Crystal  Symmetry  System  Theory  Remark  Result  experiment
LiCa5Zn5Sn  Imm2  -  GAM  doubtful: it includes the strain energy of another functional's geometry  ΔEf -0.1 eV/atom  -
cubic K3MoSe4  I-43m  -  r2SCAN  -  average volume per atom 32 Å³ per atom  -
Ti4CdSiC2  P-6m2  -  PET-OMAD-S (machine-learned potential)  -  ΔEf -0.8 eV/atom  -
cubic Ba2DyBiO6  Fm-3m  at p = 4 GPa  rMS-RPBEl  -  magnetic moment per atom 0.5 μ_B/atom  -
triclinic C8H6N2O2Te4  P-1  -1% isotropic strain within the (010) plane  HSE06+D3(BJ)  -  computed bandgap 0.0 eV  -
monoclinic Fe5Si  C2/m  moments aligned ferromagnetically  optB86b-vdW  -  average DOS within approximately ±0.2 eV of the Fermi level 0.838 states/eV per atom; spin polarization near EF 2.09 %; largest atomic spin magnetic moment 2.282 Bohr magnetons  -
orthorhombic CsRbLi2Br4  Imm2  -  PET-OMAD-S (machine-learned potential)  -  average volume per atom 32 Å³ per atom  -
Fe3Ni2  P4/mmm  -0.8% uniaxial strain along [100]  HSE06  -  computed bandgap 0.0 eV  -
tetragonal CO2  P4_2/mnm  at p = 4 GPa  HSE06+D3  -  lowest zone-center optical phonon frequency (negative if imaginary) 134.8 cm-1  -
monoclinic Fe2Al3Ga  C2  -  PBEsol+DMFT  -  max. long-lived d moment (PM state) 0.060 Bohr magnetons; largest unscreened (instantaneous) d-shell local moment 1.690 Bohr magnetons  -
SmCo3B2  P6/mmm  -2.4% uniaxial strain along [0001]  PET-OMat-S (machine-learned potential)  -  average volume per atom 11 Å³ per atom  unstrained SmCo3B2 (P6/mmm): volume = 11.29 Å³/atom (diffraction)
Ti2IrSi2  P4/mbm  -  HSE12+SOC  -  computed bandgap 0.0 eV  -